First-principles data

- TiZrZn₂Te₆ (C2/m): r²SCAN+rVV10 computed band gap Eg 0.00 eV
- NH₄CrCl₃ (Pnma): r²SCAN+rVV10 computed band gap Eg 0.00 eV
- ZrTiO4 (P2/c): r²SCAN computed band gap Eg 3.25 eV [measured: ZrTiO4 (alloy, Pbcn): band gap 3.65 eV (diffuse reflectance at room temperature)]
- Mn2ZnAs2 (P42/nmc): HSE06 computed band gap Eg 1.30 eV
- Fe₇B₂F₂₇ (R3̄): r²SCAN+U computed band gap Eg 0.47 eV
- VSc₂CoN₄ (P1̄): HSE06 computed band gap Eg 0.00 eV
- NiScAlS4 (Cm): r²SCAN+rVV10 computed band gap Eg 1.20 eV
- Fe₂Zn₅Cd₂S₁₀ (P2₁): r²SCAN+rVV10 computed band gap Eg 0.58 eV
- orthorhombic InLiSe₂: HSE06 computed band gap Eg 2.63 eV [measured: band gap 2.8 eV (295 K, optical absorption)]
- AlMo2N5 (P3m1): r²SCAN computed band gap Eg 0.00 eV
- V₃Se₅ (P2₁/m): r²SCAN+rVV10 computed band gap Eg 0.18 eV
- ordered Mg₀.₇₅Cd₀.₂₅Te (P4̄3m): GW (G₀W₀@HSE06) computed band gap Eg 3.48 eV [measured: Mg0.75Cd0.25Te (alloy, F-43m): band gap 2.8 eV (film)]
- KBa₂Be₂BC₆O₁₈ (C2): HSE06 computed band gap Eg 7.07 eV
- PbCo (P6₃/mmc): r²SCAN computed band gap Eg 0.00 eV
- LiPaUO6 (C2/m): DD-r²SCANH with spin-orbit coupling computed band gap Eg 3.79 eV
- HfN (R3̄m): PBEsol computed band gap Eg 0.00 eV [measured: HfN (Fm-3m): band gap 0 eV (a metal, no gap)]
- MnTaNb2S6 (Cmc21): r²SCAN+rVV10 computed band gap Eg 0.00 eV
- Ca₂SrBaSi₂ (Pmn2₁): r²SCAN computed band gap Eg 0.55 eV
- TiHf₂N₂ (C2/m): r²SCAN computed band gap Eg 0.00 eV
- GeTeSe (C2/m): r²SCAN+rVV10 computed band gap Eg 0.27 eV
- Cu₄BiO₄ (P1̄): r²SCAN+rVV10 computed band gap Eg 0.00 eV
- CdFe4V2O12 (Cmce): r²SCAN+U computed band gap Eg 2.08 eV
- MgSi₂O₅ (Pmmn): HSE06 computed band gap Eg 6.53 eV
- AlN (Pm-3n): HSE06 computed band gap Eg 3.95 eV [measured: AlN (wurtzite, P63mc): band gap 6.2 eV (298 K)]